1. Si12C10SnGe [Amm2]: LDA average DOS within approximately ±0.4 eV of the Fermi level 0.069 states/eV per atom
2. L12 MnPt3 [Pm-3m], (111) surface, 4.5 Å film: r2SCAN electron work function 5.13 eV
3. graphite (C) [P63/mmc]: LDA mean atomic volume 8.5 Å^3/atom [measured: volume = 8.82 Å³/atom (diffraction)]
4. Mg4SiGe [P4/mmm], Bi substituting for Mg, 1 in 16: PBE substitution energy E<sub>sub</sub> 1.61 eV
5. Hf<sub>8</sub>B<sub>3</sub>NO<sub>4</sub> [R-3m]: MACE-MPA-0 (machine-learned potential) Debye temperature Θ<sub>D</sub> from the average sound velocity 367.8 K
6. AgCuAs2S2 [Pmn2_1, #31], (100) face, 7.6 Å film: PET-OMat-S (machine-learned potential) surface energy 0.33 J m-2
7. GaAl<sub>2</sub>N<sub>3</sub> [P3m1], Va<sub>Al</sub><sup>×</sup> center (site 2 of 4), 48-atom cell, from the pure elements: PBE formation enthalpy 8.75 eV
8. GeSiO<sub>4</sub> [P2<sub>1</sub>/c], (001) face, 7.1 Å film: HSEsol theoretical smallest valence-to-conduction band gap at the same k-point 4.871 eV
9. B20 MnSi [P213]: BLYP magnetization M 0.47 μB per atom [measured: saturation moment per atom = 0.2 μB (below Curie temperature)]
10. InGa<sub>3</sub>AlAs<sub>5</sub> [Cm], (010) face, 4.1 Å film: PET-OMAD-S (machine-learned potential) surface energy 0.55 J m-2
11. Hf3ZnCo2Ga3 [P-6]: MS2 average DOS within approximately ±0.4 eV of the Fermi level 0.403 states/eV per atom
12. As<sub>2</sub>Se<sub>3</sub> [P2<sub>1</sub>/c], two-dimensional structure, 3 layers: r2SCAN electron band mass 0.73 m0
13. Hf<sub>2</sub>TiVO<sub>8</sub> [Cm], N<sub>O</sub> center (next to 1 Hf, 1 Ti and 1 V), 4.17% N: PBEsol theoretical width of the largest electronic gap close to E<sub>F</sub> 1.916 eV, theoretical HOMO-LUMO energy gap ΔE<sub>HL</sub> 0.018 eV
14. α-GeS, two-dimensional structure, 2 layers: LDA hole effective mass (harmonic mean over directions) 0.307 m0
15. AgGaBr<sub>4</sub> [Cmcm]: MACE-MPA-0+D3(BJ) (machine-learned potential) mean atomic volume 33.7 Å^3/atom
16. CdHg<sub>4</sub>ZnSe<sub>6</sub> [Cm], (010) face, 12.8 Å film: r2SCAN (remark: doubtful: it includes the strain energy of another functional's geometry) surface energy 0.19 J m-2
17. CaSi, (001) surface slab, about 10 Å thick: PBEsol theoretical band-gap energy 0.00 eV
18. MoSn<sub>2</sub> [P6<sub>2</sub>22]: PBEsol theoretical smallest valence-to-conduction band gap at the same k-point 0.339 eV
19. Ga<sub>4</sub>NAs<sub>2</sub>Sb [Pmm2]: r2SCAN lattice parameter a 3.887 Å, lattice parameter b 7.886 Å, c lattice constant 5.391 Å
20. In<sub>3</sub>GaSe<sub>4</sub> [P3m1], Cu<sub>i</sub><sup>×</sup> center, 32-atom cell, from the pure elements: PBE+D3(BJ) (remark: doubtful) formation enthalpy 1.48 eV
21. ReSTe [R3m], sheet, 2 layers: rev-vdW-DF2 average DOS within approximately ±0.2 eV of the Fermi level 0.868 states/eV per atom
22. In<sub>3</sub>PAs<sub>2</sub> [Imm2], (010) face, 12.8 Å film: PBEsol ⟨d<sub>NN</sub>⟩ 2.567 Å, geometric slab thickness excluding atomic radii 11.16 Å, minimum atomic pair distance r<sub>min</sub> 2.520 Å
23. CdZnSSe [P3m1], neutral S-on-Se antisite, under +1% of biaxial strain in the (0001) plane (on the ordered crystal's own axes), 36-atom cell, from the pure elements: PET-OMAD-S+D3(BJ) (machine-learned potential) formation enthalpy -0.27 eV
24. Bi<sub>2</sub>Sb<sub>2</sub>S<sub>3</sub>Te<sub>3</sub> [C2/m]: PBE+D3(BJ) lattice parameter a 19.66 Å, lattice parameter b 4.122 Å, c lattice constant 7.166 Å, ρ 6.552 g/cm^3, ⟨d<sub>NN</sub>⟩ 2.831 Å, β (conventional cell) 95.45 degrees
25. zincblende InP, (110) face, 4.2 Å film: PBEsol ⟨d<sub>NN</sub>⟩ 2.482 Å, geometric slab thickness excluding atomic radii 2.559 Å, minimum atomic pair distance r<sub>min</sub> 2.482 Å
26. Cu<sub>2</sub>TeSe [P-6m2], (11-20) face, 6.1 Å film: PBE ⟨d<sub>NN</sub>⟩ 2.429 Å, geometric slab thickness excluding atomic radii 4.614 Å, minimum atomic pair distance r<sub>min</sub> 2.369 Å
27. β-HgS [F-43m], (110) face, 8.3 Å film: PBEsol+D3(BJ) surface energy 0.52 J m-2
28. LaCu<sub>2</sub>InO<sub>4</sub> [P-1], Sn<sub>In</sub> center, 1 in 4: PBE (remark: doubtful: it relaxed to a cell whose proportions differ from the given one's by over 8%) theoretical width of the largest electronic gap close to E<sub>F</sub> 0.784 eV, theoretical HOMO-LUMO energy gap ΔE<sub>HL</sub> 0.000 eV
29. NiAl<sub>4</sub> [I4/m]: revPBE theoretical band-gap energy 0.00 eV
30. Mg<sub>2</sub>CdHg<sub>3</sub>Te<sub>6</sub> [C2]: PBE+D3(BJ) (remark: doubtful: it includes the strain energy of another functional's geometry) formation enthalpy -0.38 eV/atom
31. Cs<sub>4</sub>Ag<sub>2</sub>SbBi [Amm2]: LDA (remark: doubtful: it includes the strain energy of another functional's geometry) formation enthalpy -0.34 eV/atom
32. AsPS<sub>3</sub> [P2<sub>1</sub>/c], two-dimensional structure, 4 layers: HSE06@PBE theoretical smallest valence-to-conduction band gap at the same k-point 2.911 eV